First-principles data

We ran HSE06 on ScGaN2 (R-3m, No. 166) and found that its computed minimum direct band gap is 4.265 eV.

We ran SevenNet-l3i5 (machine-learned potential) on Ta3NbC4 (Cmmm) and found that its V/N is 11.3 Å^3/atom.

When ZnTe (F-43m) is calculated with PET-OMAD-S+D3(BJ) (machine-learned potential), the average lattice thermal conductivity at 300 K is 20.75 W m⁻¹ K⁻¹ and the orientation-averaged phonon thermal conductivity at 300 K for isotopically pure material is 21.87 W m⁻¹ K⁻¹. Measurements on it find a thermal conductivity of 18 W/(m K) (300 K).

When SnSi3 (P-4m2, No. 115) (uniaxially strained by -0.8% along [100]) is calculated with PW91, the V/N is 23.7 Å^3/atom.

When SnSi5 (I-4m2, No. 119) is calculated with LDA, the lowest ω_opt(Γ) (< 0 if imaginary) is 88.26 cm⁻¹.

When AuAg2Sn (P3m1) is calculated with LDA, the mean density of states in a window of roughly ±0.2 eV centred on EF is 0.271 states/eV per atom.

When HfWVC3 (P3m1, No. 156) is calculated with PET-OMAD-S (machine-learned potential), the V/N is 10.3 Å^3/atom.

We ran PBE on GaB2P3 (P3m1, No. 156) and found that its Voigt–Reuss–Hill shear modulus is 83.53 GPa, its Hill-averaged Young's modulus is 201.9 GPa, its C11 is 215.2 GPa, its C12 is 47.85 GPa, its C13 is 55.86 GPa and its C33 is 304.0 GPa.

We ran PET-OMAD-S (machine-learned potential) on CaMg3O4 (Pm-3m, No. 221) and found that its average lattice thermal conductivity at 300 K is 12.89 W m⁻¹ K⁻¹ and its orientation-averaged phonon thermal conductivity at 300 K for isotopically pure material is 13.07 W m⁻¹ K⁻¹.

When AlB2-type molybdenum diboride is calculated with r2SCAN, the C13 is 229.2 GPa, the C33 is 407.2 GPa, the C44 is 156.1 GPa, the direction-averaged ωp is 8.371 eV, the in-plane Drude plasma frequency is 8.039 eV and the unscreened plasma frequency along c is 8.999 eV.

We ran MACE-MPA-0 (machine-learned potential) on GaB2N2P (I-4m2, No. 119) (remark: without LO-TO splitting) and found that its maximum zone-center phonon frequency (no LO-TO splitting) is 700 cm⁻¹.

We ran PBEsol on anatase-type ZrO2 (I41/amd) and found that its lowest ω_opt(Γ) (< 0 if imaginary) is 128.2 cm⁻¹, its ε∞ (isotropic average) is 4.477, its average lattice thermal conductivity at 300 K is 11.47 W m⁻¹ K⁻¹, its κ_lat ⊥ c at 300 K is 14.04 W m⁻¹ K⁻¹, its orientation-averaged phonon thermal conductivity at 300 K for isotopically pure material is 11.57 W m⁻¹ K⁻¹ and its orientationally averaged refractive index in the long-wavelength limit is 2.116. As measured, ZrO2 (phase not stated) has an electronic permittivity of 4.8 (refractive index squared), a thermal conductivity of 2.1 W/(m K) (ceramic, 298 K), a thermal conductivity of 2 W/(m K) (ceramic, stabilised) and a refractive index of 2.19 (average index).